DFT results

- CaCH (C2/m): DD-r2SCANH difference between the lowest direct and fundamental band gaps (E$_{dir}$ − E$_g$) in DD-r2SCANH 1.37 eV
- LiLuO$_2$ (I4$_1$/amd): a calculation of effective masses (r2SCAN on HSE06's structure, without spin-orbit coupling) average hole effective mass 1.20 m_e, DOS effective mass of electrons m$_{de}$ 0.45 m_e, lightest principal electron mass 0.36 m_e, m*$_e$ along the heaviest axis 0.52 m_e, CB to CB+1 separation ΔE at the CBM k-point 0.68 eV, m*$_{DOS}$,h 4.19 m_e
- barium diazenide (P3$_1$21): rev-vdW-DF2 formation energy -0.70 eV per atom [observed: BaN2 (C2/c): formation enthalpy = -41 kcal/mol (298 K)]
- Th$_2$Pd$_2$Se (I4/mmm): PBE, from the Fermi surface average plasma frequency ω$_p$ 3.51 eV
- NaCd(SCN)3 (P63/m): DFT (r2SCAN) r2SCAN electronic dielectric constant 2.34
- LuHBr (P4/nmm): r2SCAN+rVV10 calculated VBM–CBM gap 0.00 eV
- double perovskite La$_2$FeCrO$_6$ (R$\bar{3}$): r2SCAN+U net magnetic moment μ 0.20 μB/atom
- GeMo2Te5 (P3m1): rev-vdW-DF2 net magnetic moment μ 0.00 μB/atom
- K2NbO3(OH) (P21): DFT (r2SCAN) volume 13.5 Å^3/atom
- tetragonal lead titanium oxide: DD-r2SCANH with spin-orbit coupling difference between the lowest direct and fundamental band gaps (E$_{dir}$ − E$_g$) in DD-r2SCANH 0.65 eV
- Li2FeGaTe4 (P-4m2): r2SCAN+rVV10 calculated VBM–CBM gap 0.83 eV
- NASICON-type RbSn$_2$(PO$_4$)$_3$: r2SCAN, Reuss's bound at 300 K B$_R$ (300 K, r2SCAN) 59.8 GPa
- Fe2P-type Pt$_2$Ge (P$\bar{6}$2m): DFT (r2SCAN) width of the photon-energy range with indefinite permittivity 0.19 eV, chroma in the L*a*b* color space 3, perceptual lightness L* 81, red–green coordinate a* -2, color coordinate b* 3, lowest principal plasma energy 3.80 eV
- TcIrSi$_2$ (Fm$\bar{3}$m): DFT (r2SCAN) intrinsic resistivity at 300 K 5.7 μΩ-cm
- Ni3InC (Pm-3m): DFT (PBEsol) volume 11.2 Å^3/atom
- Mo2Sb3BO12 (C2/c): r2SCAN with independent particles and HSE06's gap, at 589 nm optical birefringence at λ = 589 nm (provided ħω is below the direct bandgap) 0.205, refractive index at 589 nm (for photon energies below the direct gap) 2.38
- KSbCl4 (Ama2): r2SCAN+rVV10 volume 28.2 Å^3/atom
- PtGaGe (F$\bar{4}$3m): DFT (PBE) crystallographic density D$_x$ 10.17 g/cm^3, signed distance to the hull of all other phases (positive above) -18 meV per atom, atomisation energy per atom 4.44 eV per atom, density of states at the Fermi level 0.34 per eV per atom
- Ga$_3$Si$_2$HSe$_3$ (P$\bar{3}$m1): r2SCAN+D4 crystallographic density D$_x$ 4.16 g/cm^3
- SrPtC3 (P6/mmm): a learned potential, on a structure that the potential relaxed and DFT didn't MLIP-relaxed volume (no DFT relaxation) 14.75 Å^3/atom, ΔE$_f$ with both energy and relaxation from an ML potential instead of DFT -0.311 eV per atom, ML-potential decomposition energy (negative if stable, structure relaxed by the potential and not by DFT) -2 meV per atom
- Zr5HgBi3 (P63/mcm): PBEsol, quasi-harmonic to first order α$_L$ (directional mean, 300 K, PBEsol) 10.3 10⁻⁶/K, mean linear CTE (300–1000 K, PBEsol) 10.7 10⁻⁶/K, Grüneisen γ (PBEsol, 300 K) 1.87, isochoric thermal pressure coefficient at 300 K calculated with the PBEsol functional 3.40 MPa/K
- BiPaO4 (P4/nmm): DFT (r2SCAN) static dielectric constant ε$_0$ 39.8
- K$_2$TlAsOS$_2$ (Cm): DFT (r2SCAN) net magnetic moment μ 0.00 μB/atom
- lanthanum oxyselenide (P$\bar{3}$m1): r2SCAN+rVV10 volume 20.6 Å^3/atom [observed: volume = 20.44 Å³/atom (diffraction)]
- ScHfZr2 (P-6m2): DFT (r2SCAN) volume 23.5 Å^3/atom
- K$_2$LiScH$_6$ (Fm$\bar{3}$m): r2SCAN+rVV10 crystallographic density D$_x$ 1.65 g/cm^3, signed distance to the hull of all other phases (positive above) 63 meV per atom, atomisation energy per atom 2.58 eV per atom
- Nb$_2$RuH (I4/mcm): isotropic Eliashberg theory in PBEsol isotropic Eliashberg T$_c$ 11.2 K
- dolomite-type barium titanium borate: hybrid DFT (HSE06) formation energy -2.94 eV per atom
- Rb2(CO2)2(C2O4) (C2/m): HSE06, of the electrons alone, at long wavelengths birefringence magnitude 0.172, index of refraction (n) 1.393
- Sr$_3$B$_2$Se$_6$ (R$\bar{3}$c): r2SCAN+rVV10 volume 26.4 Å^3/atom
- AIS (R$\bar{3}$m): hybrid DFT (HSE06) calculated VBM–CBM gap 0.86 eV [observed: AgInS2 (chalcopyrite, I-42d): band gap = 1.9 eV (direct, at unspecified low temperature, electroreflectance)]
- Sc2PbC (P63/mmc): DFT (r2SCAN) calculated VBM–CBM gap 0.00 eV